HfIr2Zn (Fm-3m, cubic) by r²SCAN (remark: doubtful) => density of states within about 0.4 eV of the Fermi level 0.150 states/eV per atom
LaTeSe2O (P4/nmm), (100) surface, 8.2 Å film by BEEF-vdW => calculated band gap 0.00 eV
VCrPd14 (P4/mmm, tetragonal) by GGA-PBEsol (remark: doubtful) => density of states within about 0.4 eV of the Fermi level 1.223 states/eV per atom, spin polarisation near the Fermi level 8.70 %, largest spin moment on one atom 2.603 μB
Pd4NiAl5 (P4/mmm, tetragonal), Al-site Ge (Ge_Al) (site 1 of 3), 1 in 20 by GGA-PBEsol => substitution energy 1.39 eV
Ni2AuCu (P4mm), Pt substituting for Ni (12-fold site), 1 in 16 by r²SCAN => lattice constant a 2.729 Å, lattice constant c 6.857 Å, mean distance from the doped site to its 12 nearest neighbours 2.595 Å, change in volume per atom 1.528 %
Al4TeSeS2 (Cm, monoclinic) by r2SCAN+D3(BJ) => onset of strong absorption (10 per μm) 2.959 eV, reflectance at 589 nm 22.81 %, refractive index at 589 nm 2.828, extinction coefficient at 589 nm 0.019, refractive index at 193 nm 2.069, extinction coefficient at 193 nm 2.466
Sc2Ag3Ga2(110) surface (Cmmm, orthorhombic), 12.0 Å film by HISS (remark: doubtful: it includes the strain energy of another functional's geometry) => surface energy 1.16 J/m2
Mn4Co8SiGe3 (Pm-3m, cubic) by GGA-PBEsol => magnetic moment 1.25 μB/atom
CrPd6Ga (P4/mmm), Pt substituting for Pd (next to 4 Cr and 8 Pd), 1 in 24 by r²SCAN => substitution energy -0.36 eV
Ba2IrAgN (P4/mmm, tetragonal), neutral Ir monovacancy (V_Ir), 30-atom cell, from the pure elements by GGA-PBEsol => formation energy 2.61 eV
Nb2MoNi (P4/mmm, tetragonal) by MACE-MPA-0 (machine-learned potential) => formation energy -0.10 eV/atom
HfCuGa (P-62m, hexagonal) by r2SCAN+SOC => volume 15.8 Å³/atom
TiMo11 (C2/m, monoclinic) by AM05 => density of states within about 0.4 eV of the Fermi level 0.569 states/eV per atom
VSe (Cmcm), Ta substituting for V, 1 in 16 by GGA-PBEsol (remark: doubtful: the moment doesn't fit the electron count, so bands are partly filled on this k-mesh) => net spin moment of the cell 1.691 μB, largest spin moment on one atom 2.002 μB
InGaP2 (Cm) by r²SCAN => calculated band gap 1.46 eV [experiment: Ga0.5In0.5P (alloy, F-43m): band gap 1.85 eV (direct)]
BaAlBO3F2 (P63/m, hexagonal), neutral F monovacancy (V_F), 48-atom cell by r2SCAN0 => calculated widest gap near the Fermi level 5.167 eV, calculated gap between filled and empty levels 2.849 eV, net spin moment of the cell 1 μB, largest spin moment on one atom 0.038 μB [experiment: undoped BaAlBO3F2 (P-62c): optical gap 7.52 eV (UV absorption edge)]